According to r2SCAN, GaIn$_{4}$As$_{4}$Sb [I$\bar{4}$m2] (remark: without LO-TO splitting) has a highest zone-center phonon frequency of 239 cm-1. At the MACE-MPA-0 (machine-learned potential) level, NbTiMg$_{2}$O$_{6}$ [R3] (remark: without LO-TO splitting) shows a highest zone-center phonon frequency of 576 cm-1. At the r2SCAN level, MgCdGe2P4 [I-4] (on the lattice of MgCdSi2P4) (remark: without LO-TO splitting) shows a highest zone-center phonon frequency of 414 cm-1. According to MACE-MPA-0 (machine-learned potential), InSb-IV [Cmcm] (+1.2% uniaxial strain along [001]) (remark: doubtful: it relaxed to a cell whose proportions differ from the given one's by over 8%; without LO-TO splitting) has a highest zone-center phonon frequency of 132 cm-1. In the lab, unstrained InSb (F-43m) shows a highest zone-centre phonon of 184.8 cm⁻¹.